Simulation summary

compound & symmetry & system & functional & remark & mean atomic volume [Å³/atom] & measured \\
\hline
Hf3ZrO8 & Pmm2 & +1.5% biaxial strain in the (010) plane & PET-OMat-S+D3(BJ) (machine-learned potential) & - & 11 & - \\
Sn2PtS6 & P-3m1 & - & PBE+D3(BJ) & - & 21 & - \\
L12 VRh$_{3}$ & - & uniaxial strain ε = +2.4% along [001] & PBEsol & - & 13 & unstrained VRh3 (Pm-3m): volume = 13.55 Å³/atom (diffraction) \\
trigonal InAl$_{2}$N$_{3}$ & P3m1 & uniaxial strain ε = -3% along [1-100] & PBEsol & - & 12 & - \\
cubic KOs$_{2}$S$_{6}$ & Fd-3m & at a pressure of 2 GPa & r2SCAN & - & 23 & - \\
Ni & Im-3m & - & rSCAN & - & 10 & Ni (Fm-3m): volume = 10.94 Å³/atom (diffraction) \\
B2 W$_{0.5}$Mo$_{0.5}$ & - & - & LDA & - & 15 & - \\
orthorhombic NbTaV$_{2}$Si$_{4}$ & Pmmm & - & MACE-MPA-0 (machine-learned potential) & - & 14 & - \\
hexagonal close-packed Ca & - & initially HCP & PBE & - & 41 & Ca (Fm-3m): volume = 43.63 Å³/atom (299 K, diffraction) \\
Rb4NCl & C2/m & - & PET-OMat-S (machine-learned potential) & doubtful: it relaxed to a cell whose proportions differ from the given one's by over 8% & 53 & - \\
GeSi2C2Sn & Imm2 & - & PBE & - & 15 & - \\
Ge3Si3N8 & Pm & +1% uniaxial strain along [001] & PBEsol & - & 12 & - \\
K2TaNbO6 & Amm2 & - & revPBE & - & 21 & - \\
tetragonal LiTl$_{3}$Ga$_{3}$Bi & P4mm & - & PBEsol & - & 23 & - \\
orthorhombic CdZnSeTe & Pmm2 & - & LDA & - & 27 & - \\
In2Ga3Al3N8 & Pm & -1% biaxial strain in the (001) plane & PBEsol & - & 12 & - \\
cubic ordered In$_{0.75}$Ga$_{0.25}$N & P-43m & - & PBEsol & - & 14 & - \\
monoclinic PtNi$_{3}$GeSi$_{3}$ & Pm & (010) biaxial strain, ε = +4.5% & PET-MAD-S 1.6 (machine-learned potential) & - & 13 & - \\
tetragonal Hf$_{2}$Ge & I4/mcm & (100) biaxial strain, ε = -1.5% & PET-MAD-S 1.6 (machine-learned potential) & - & 19 & - \\
tetragonal ordered Si$_{0.5}$Sn$_{0.5}$ & I-4m2 & at a pressure of 2 GPa & GFN1-xTB (tight binding) & - & 19 & - \\
monoclinic HfMo$_{3}$N$_{4}$ & C2/m & uniaxial strain ε = +3.6% along [100] & PBE & - & 11 & - \\
orthorhombic TaRu$_{3}$O$_{8}$ & Cmmm & - & GFN1-xTB (tight binding) & doubtful: it relaxed to a cell whose proportions differ from the given one's by over 8% & 11 & - \\
trigonal MgGeN$_{2}$ & P3m1 & - & PET-MAD-S 1.6 (machine-learned potential) & - & 12 & - \\
orthorhombic MnNBr & Cmmm & at a pressure of 6 GPa & CHGNet 0.3.0 (machine-learned potential) & - & 15 & - \\